Calculated properties

PET-OMat-S (machine-learned potential) run on Ir3ZnN (space group Pm-3m) (remark: without LO-TO splitting) finished: highest zone-center phonon = 285 cm⁻¹
GW (G0W0 from PBEsol) run on Ga₃AlP₄ (space group P-43m), +1.2% biaxial strain in the (001) plane finished: theoretical smallest direct gap = 1.916 eV
DFT-PBE run on ZrHfGe₂Se₈ (space group P2) finished: mean distance from the Se site to its 3 nearest neighbours = 2.800 Å
DFT (r2SCAN) run on Mg6TeSeO12 (space group R-3) finished: formation energy = -2.28 eV per atom
PET-OMat-S (machine-learned potential) run on Ga₃InP₄ (space group R3m), +1.2% uniaxial strain along [1-100] finished: volume = 22.4 Å³ per atom
DFT-PBEsol run on Ni7Ge2Si2 (space group P3m1) finished: lattice constant a = 3.885 Å, lattice constant c = 9.789 Å, density = 7.947 g/cm³, mean distance to the nearest neighbour = 2.307 Å
GFN1-xTB (tight binding) run on SnGe (space group Pmma), +0.8% uniaxial strain along [100] finished: energy relative to the unstrained cell = 0.384 meV/atom, uniaxial stress, positive in tension = 0.301 GPa
DFT-PBEsol run on OsGe (space group P213), +0.8% biaxial strain in the (111) plane finished: lattice constant a = 4.901 Å, density = 14.83 g/cm³, mean distance to the nearest neighbour = 2.441 Å, shortest distance from Os to its first shell of neighbours = 2.429 Å, longest distance from Os to its first shell of neighbours = 2.490 Å, strain normal to the (111) plane = -0.470 %
PET-MAD-S 1.6 (machine-learned potential) run on TaInO₄ (space group Cmmm), -2% biaxial strain in the (100) plane finished: energy relative to the unstrained cell = 14.81 meV/atom, mean in-plane stress, positive in tension = -10.20 GPa
MACE-MPA-0 (machine-learned potential) run on AuAgGa2 (space group Fm-3m) finished: lowest optical phonon at the zone centre (negative if imaginary) = 55.11 cm⁻¹
DFT-PBE run on NbLaPb₂O₆ (space group C2/m), -0.5% biaxial strain in the (010) plane finished: longest distance from Pb to its first shell of neighbours = 2.546 Å, strain normal to the (010) plane = 0.406 %
DFT-PBE run on L12 Zn₃Nb finished: volume = 15.4 Å³ per atom; vs measured: volume = 15.22 Å³/atom (diffraction)
DFT (r2SCAN) run on Sc2InGaO6 (space group R3), +1.5% biaxial strain in the (0001) plane, other dimensions held finished: electron effective mass = 0.42 electron masses
BLYP run on Ti₄HfN₅ (space group R-3m) (remark: doubtful: it includes the strain energy of another functional's geometry) finished: formation energy = -1.88 eV per atom
DFT-PBE run on ferroelectric orthorhombic HfO₂ finished: theoretical smallest direct gap = 4.585 eV; vs measured: HfO2 (monoclinic, P21/c): smallest direct gap = 5.61 eV (powder, 300 K, diffuse reflectance)
SevenNet-0 (machine-learned potential) run on Al₂Nb₃Hf₃C₄ (space group P3m1), at 4 GPa finished: volume = 14.3 Å³ per atom